Calculated properties

formula  space group  case  method  result  measured
CuFeSb  R-3m  -  r²SCAN  density of states within about 0.4 eV of the Fermi level 0.597 states/eV per atom; spin polarisation near the Fermi level -35.97 %; largest spin moment on one atom 2.424 μB  CuFeSb (P4/nmm): ordered moment 1.5 μB (for Fe, neutron powder diffraction)
orthorhombic La2Rh3Co2B4  Fmmm, No. 69  neutral vacancy on the lanthanum sublattice, 33-atom supercell  MVS  density of states within about 0.4 eV of the Fermi level 0.312 states/eV per atom  -
orthorhombic Ca6Pt5Au  Immm, No. 71  -  HSE  density of states within about 0.4 eV of the Fermi level 0.180 states/eV per atom  -
hexagonal Y10In3Sn3  P-62m, No. 189  neutral vacancy on the yttrium sublattice (next to 3 In, 3 Sn and 2 Y), 32-atom supercell  r²SCAN  density of states within about 0.4 eV of the Fermi level 0.847 states/eV per atom  -
orthorhombic Pt8In2P  Cmmm, No. 65  substitutional gallium on the indium site, substituted fraction x = 1/6  r²SCAN+D3(BJ)-ATM  density of states within about 0.4 eV of the Fermi level 0.433 states/eV per atom  -
monoclinic YbH2O2Cl  P2_1/m, No. 11  -  HSEsol  density of states within about 0.4 eV of the Fermi level 0.388 states/eV per atom  -
trigonal Ti3FeAl3Si2  P31m, No. 157  substitutional arsenic on the silicon site, substituted fraction x = 1/6  GGA-PBEsol  density of states within about 0.4 eV of the Fermi level 0.776 states/eV per atom  -
tetragonal Hf2GaBi3  P-4m2, No. 115  -  HSE  density of states within about 0.4 eV of the Fermi level 0.354 states/eV per atom  -
monoclinic TiVS3  P2_1/m, No. 11  -  r²SCAN+SOC  density of states within about 0.4 eV of the Fermi level 0.637 states/eV per atom  -
MgLa2CBi  P4/mmm  In substituting for Mg, 1 in 6  r²SCAN+SOC  density of states within about 0.4 eV of the Fermi level 0.415 states/eV per atom  -
ScCu5  P6/mmm  -  r²SCAN+D3(BJ)-ATM  density of states within about 0.4 eV of the Fermi level 0.541 states/eV per atom  -
tetragonal ordered Mg0.5Zn1.5LaAl2  P-4m2, No. 115  neutral magnesium-on-aluminum antisite (site 2 of 3), 30-atom supercell  HSE  density of states within about 0.4 eV of the Fermi level 0.282 states/eV per atom  -
tetragonal LuPt2Si2  P4/nmm, No. 129  substitutional scandium on the lutetium site, substituted fraction x = 1/8  GGA-PBEsol  density of states within about 0.4 eV of the Fermi level 0.445 states/eV per atom  -
tetragonal V2MoAu  P4/mmm, No. 123  neutral vanadium-on-molybdenum antisite, 32-atom supercell  mBEEF  density of states within about 0.4 eV of the Fermi level 1.065 states/eV per atom  -
V6PtGa  Pm-3  Sn substituting for Ga, 1 in 4  GGA-PBEsol  density of states within about 0.4 eV of the Fermi level 1.221 states/eV per atom  -
antiperovskite Sm3AlC  -  -  GGA-PBEsol  density of states within about 0.4 eV of the Fermi level 4.287 states/eV per atom; spin polarisation near the Fermi level 75.95 %; largest spin moment on one atom 5.295 μB  -
Mg2Au4AgZn  P4/mmm  -  GGA-PBEsol  density of states within about 0.4 eV of the Fermi level 0.270 states/eV per atom  -
cubic HfMoCr4  F-43m, No. 216  substitutional sodium on the hafnium site, substituted fraction x = 1/4  HISS  density of states within about 0.4 eV of the Fermi level 0.426 states/eV per atom  -
tetragonal VPd14Al  P4/mmm, No. 123  neutral vanadium-on-palladium antisite (site 4 of 5), 32-atom supercell  DFT-LDA  density of states within about 0.4 eV of the Fermi level 1.044 states/eV per atom; spin polarisation near the Fermi level 2.39 %; net spin moment of the cell 0.545 μB; largest spin moment on one atom 0.686 μB  -
triclinic Y6As2Sb3Bi  P-1, No. 2  substitutional germanium on the antimony site (site 2 of 2), substituted fraction x = 1/12  r²SCAN  density of states within about 0.4 eV of the Fermi level 0.149 states/eV per atom  -
tetragonal PtGaAl4  I4_1/amd, No. 141  -  GGA-PBEsol  density of states within about 0.4 eV of the Fermi level 0.233 states/eV per atom; shear modulus (Hill average) 55.36 GPa; Young's modulus (Hill average) 141.1 GPa; elastic constant C11 150.1 GPa; elastic constant C12 80.46 GPa; elastic constant C13 77.32 GPa  -
tetragonal NbFePd14  P4/mmm, No. 123  substitutional cobalt on the palladium site (site 4 of 5), substituted fraction x = 1/28  HSE  density of states within about 0.4 eV of the Fermi level 0.498 states/eV per atom; spin polarisation near the Fermi level -16.31 %; net spin moment of the cell 11.54 μB; largest spin moment on one atom 3.819 μB  -
cubic Zr7In  Fm-3m, No. 225  neutral hydrogen interstitial, 32-atom supercell  r²SCAN  density of states within about 0.4 eV of the Fermi level 1.243 states/eV per atom  -
cubic Ti3Ga  Pm-3n, No. 223  -  vdW-DF3-opt2  density of states within about 0.4 eV of the Fermi level 1.335 states/eV per atom  -
Ru2NiCu  P4/mmm  Fe substituting for Cu, 1 in 9  WC  density of states within about 0.4 eV of the Fermi level 1.281 states/eV per atom; spin polarisation near the Fermi level -0.42 %; largest spin moment on one atom 2.388 μB  -
orthorhombic VWMo2Si8  Cmm2, No. 35  -  r²SCAN  density of states within about 0.4 eV of the Fermi level 0.252 states/eV per atom  -
orthorhombic TiMoNi2Al4  Pmm2, No. 25  neutral vacancy on the molybdenum sublattice, 32-atom supercell  DFT-LDA  density of states within about 0.4 eV of the Fermi level 0.698 states/eV per atom; net spin moment of the cell 0.000 μB; largest spin moment on one atom 0.000 μB  -
tetragonal NiAuIn4  P4/mmm, No. 123  neutral indium-on-gold antisite, 24-atom supercell  r²SCAN  density of states within about 0.4 eV of the Fermi level 0.348 states/eV per atom  -
trigonal Cr2Ti3NbN6  P3m1, No. 156  substitutional molybdenum on the niobium site, substituted fraction x = 1/4  r²SCAN+rVV10  density of states within about 0.4 eV of the Fermi level 0.295 states/eV per atom; spin polarisation near the Fermi level -11.89 %; net spin moment of the cell 21.29 μB; largest spin moment on one atom 2.485 μB  -
ScNi4Au  F-43m  Zn substituting for Ni, 3.12% Zn  HSEsol  density of states within about 0.4 eV of the Fermi level 0.503 states/eV per atom  -
6H-BaFeO3  P63/mmc  Se substituting for Fe (site 1 of 2), 1 in 6  r²SCAN  density of states within about 0.4 eV of the Fermi level 0.128 states/eV per atom; spin polarisation near the Fermi level 1.79 %; net spin moment of the cell 20 μB; largest spin moment on one atom 3.831 μB  -
orthorhombic ordered LaPd2Zn1.5Hg0.5  C222, No. 21  -  r²SCAN  density of states within about 0.4 eV of the Fermi level 0.470 states/eV per atom; shear modulus (Hill average) 15.15 GPa; Young's modulus (Hill average) 43.12 GPa; energy of mixing from LaPd2Zn2 and LaPd2Hg2 in the I4/mmm structure 6.246 meV/atom; Poisson's ratio (Hill average) 0.423; longitudinal speed of sound in a polycrystal 3.540 km/s  -